DFT results

YSn₂Pb (#123); DFT-PBE; computed band gap: 0.00 eV
Co₂HfSi₂ (#139); DFT-r2SCAN; computed band gap: 0.00 eV
K2NiF4-type Sr₂ZrO₄; HSE06@PBE; computed band gap: 5.13 eV
Pb6S3SeTe2 (P2/m), +3% biaxial strain in the (001) plane; DFT-PBEsol (remark: doubtful: the gap is so narrow that the bands may be crossed or inverted); computed band gap: 0.14 eV
Mg2Cd3HgTe6 (Cm); HSE06@PBE; computed band gap: 1.48 eV
rutile titania (#136), sheared by +1.5% between the [001] and [100] axes; HSE03; computed band gap: 3.10 eV [measured: unstrained TiO2 (rutile, P42/mnm): band gap = 3.0 eV]
diphosphorus pentaselenide (#43), -1.2% (100) biaxial strain; DFT-HSE06; computed band gap: 1.22 eV
InTe (C2/m); PBE0@PBE (remark: doubtful: the step to a band edge, which was taken from another method's bands, may not hold here); computed band gap: 0.99 eV [measured: InTe (I4/mcm): band gap = 0.22 eV (polycrystal, optical absorption)]
HfZrS₄ (#10), sheared by +4.5% between the [010] and [100] axes; HSE06@PBE; computed band gap: 1.58 eV
B₂NAs (#12), -3% biaxial strain in (001), no Poisson relaxation; GFN1-xTB (tight binding); computed band gap: 0.00 eV
In₄AlP₅ (#82); DFT-PBE; computed band gap: 0.93 eV [measured: Al0.2In0.8P (P63mc): band gap = 1.8 eV (nanostructure, 300 K, broad cathodoluminescence peak assigned to the shell)]
Al₂GeSiO₇ (#8), -1.5% (001) biaxial strain; HSE06@PBE; computed band gap: 5.61 eV
wurtzite lithium fluoride, under 6 GPa; DFT (LDA); computed band gap: 7.93 eV [measured: LiF (NaCl structure, Fm-3m) at ambient pressure: band gap = 13.6 eV]
GaAlO₃ (#31), -0.5% (001) biaxial strain; DFT-PBE; computed band gap: 2.30 eV [measured: GaAlO3 (alloy, R-3c): band gap = 6.45 eV (film, XPS energy-loss onset)]
NbAs (Fm-3m); PW91; computed band gap: 0.00 eV [measured: NbAs (I41md): band gap = 0 eV (metallic, no gap)]
Mg2Zn3O5 (Immm), at 4 GPa; DFT-PBE; computed band gap: 0.44 eV [measured: Zn0.6Mg0.4O (alloy, wurtzite, P63mc): optical gap = 4.35 eV (film, 298 K, approximate, excitonic absorption edge, barrier layers, optical transmittance)]
corundum-type In2O3 (R-3c); DFT-r2SCAN; computed band gap: 1.78 eV [measured: band gap = 3.0 eV (corundum type, approximate)]
TaNb2VO10 (Pm), +1.2% uniaxial strain along [010]; RPBE; computed band gap: 1.43 eV
Tl₂LiInCl₆ (#164), uniaxial strain ε = +1% along [0001]; HSE06@PBE; computed band gap: 4.86 eV
Zr₅Bi₃Sb (#193); DFT-PBE; computed band gap: 0.00 eV
Ti₂TaWAl₈ (#44), uniaxial strain ε = +1.5% along [100]; DFT-PBEsol; computed band gap: 0.00 eV
Bi₂Al₄O₉ (#55); PBE0@PBE; computed band gap: 4.72 eV
Al4Se3S (P3m1), on the lattice of Ga4Se3S; rev-vdW-DF2; computed band gap: 1.01 eV
Co2NiSi6 (I4/mmm); LAK; computed band gap: 0.00 eV
LaBi₃O₈ (#8), +3% (100) biaxial strain; DFT-r2SCAN; computed band gap: 1.07 eV
In₂GaP₃ (#8); DFT (LDA); computed band gap: 0.72 eV
AlBNP (P-6m2), +1% uniaxial strain along [11-20]; PBE+D3 (remark: doubtful: the gap is so narrow that the bands may be crossed or inverted); computed band gap: 0.13 eV
Sn₃Bi₂ (#224); optB88-vdW; computed band gap: 0.00 eV
W₃TiSe₄Te₄ (#25); PBE+D3(BJ); computed band gap: 0.00 eV
FePb₂TaO₆ (#225), cell parameters taken from ScPb₂TaO₆; DFT-r2SCAN; computed band gap: 1.35 eV
Cd₄Mn₂S₃Se₃ (#156), cell parameters taken from Cd₄Zn₂S₃Se₃; DFT-r2SCAN (remark: doubtful); computed band gap: 0.70 eV
α-SnO (P4/nmm); r²SCAN+rVV10 (remark: doubtful: the gap is so narrow that the bands may be crossed or inverted); computed band gap: 0.02 eV [measured: band gap = 0.7 eV (indirect, optical absorption)]